Formula, Symmetry, Case, Functional, Remark, Result, expt.
GeO8Ti3, "Pmmm, no. 47", -, PBE+U, -, hole mass (harmonic mean over directions) 2.045 m_e, -
Fe2O3, "R-3c, no. 167", under biaxial strain of -4.5% in the (0001) plane, MACE-MPA-0 (machine-learned potential), -, "energy relative to the unstrained cell 40.31 meV/atom; mean in-plane stress, positive in tension -13.24 GPa", -
Al2InP3, "P3m1, no. 156", -, GW (G0W0@LDA), -, calculated smallest direct gap 2.298 eV, -
ScInAlN3, P3m1, -, r2SCAN, -, calculated band gap 1.71 eV, -
wurtzite AlN, P63mc, on the lattice of GaN, MS2, -, calculated smallest direct gap 3.520 eV, unstrained AlN (P63mc): band gap 6.0 eV (direct)
AlAs3In2, "P3m1, no. 156", -, PBEsol, -, bulk modulus 61 GPa, -
GeSi3Ti4, "Cmmm, no. 65", -, PBE, -, calculated band gap 0.00 eV, -
Ga4Mn, "Im-3m, no. 229", -3% strain applied along the [110] axis, MS2, -, volume 16.8 Å³ per atom, -
GaN2Y, "I4_1/amd, no. 141", -, PBE, -, volume 12.7 Å³ per atom, -
MgO, Fm-3m, -, PW91, -, volume 9.8 Å³ per atom, volume 9.34 Å³/atom (diffraction)
HfS5W, "Pmn2_1, no. 31", at 2.5 GPa, LDA, -, density of states within about 0.4 eV of the Fermi level 0.379 states/eV per atom, -
TlInSeTe, Ima2, -1% biaxial strain in the (010) plane, PBEsol, -, longest distance from Tl to its first shell of neighbours 3.520 Å; strain normal to the (010) plane 0.883 %, -
2H-AsIn, -, under biaxial strain of -0.5% in the (0001) plane, PBEsol, -, lowest optical phonon at the zone centre (negative if imaginary) 37.58 cm⁻¹, -
WMoTe4, P-6m2, -1.6% biaxial strain in the (0001) plane, rev-vdW-DF2, -, volume 24.8 Å³ per atom, -
In3GaAlSb5, P1, P1 order with 40% unlike pairs, HSE06, doubtful: it includes the strain energy of another functional's geometry, energy relative to the Cm order with 37% unlike pairs 0.345 meV/atom, -
Sc2InAlO6, R3, -, MACE-MPA-0 (machine-learned potential), -, lowest optical phonon at the zone centre (negative if imaginary) 165.2 cm⁻¹, -